Compound	Space group	Theory	Remark	Result	lab value
ZnIn2Se4	I-4	PET-MAD-S 1.6+D3(BJ) (machine-learned potential)	-	volume 26.7 Å3/atom	volume = 26.60 Å³/atom (diffraction)
pyrochlore Lu2Hf2O7	Fd-3m	PBEsol	doubtful	hole effective mass (harmonic mean over directions) 0.755 m_0	-